Crystal; Space group; System; observed; Functional; Theoretical lowest direct bandgap [eV]
hexagonal diamond (carbon); -; (0001) surface plane, d_slab = 10.4 Å, hydrogen termination; bulk C (diamond, Fd-3m): smallest direct gap 7.3 eV; non-SCC DFTB+LJ (tight binding); 8.069
AlN; F-43m; (110) surface, 6.2 Å film; AlN (F-43m): smallest direct gap 5.93 eV (film, spectroscopic ellipsometry); HSE06@PBE; 3.959
trigonal Mg2ZnS3; No. 164; -; -; DFT-PBEsol; 2.103
monoclinic SnGeS2Se2; No. 6; -; -; r²SCAN+rVV10; 0.609
InGaS2; P-3m1; sheet, 2 layers; -; HSE06@PBE; 2.321
anatase TiO2; I41/amd; (100) surface, 7.6 Å film; bulk TiO2 (anatase, I41/amd): smallest direct gap 3.5 eV; optB88-vdW; 2.756
monoclinic AsSbSTe2; No. 12; -; -; DFT-PBE; 0.452
trigonal SnSi5; No. 156; -; -; DFT (r2SCAN); 0.693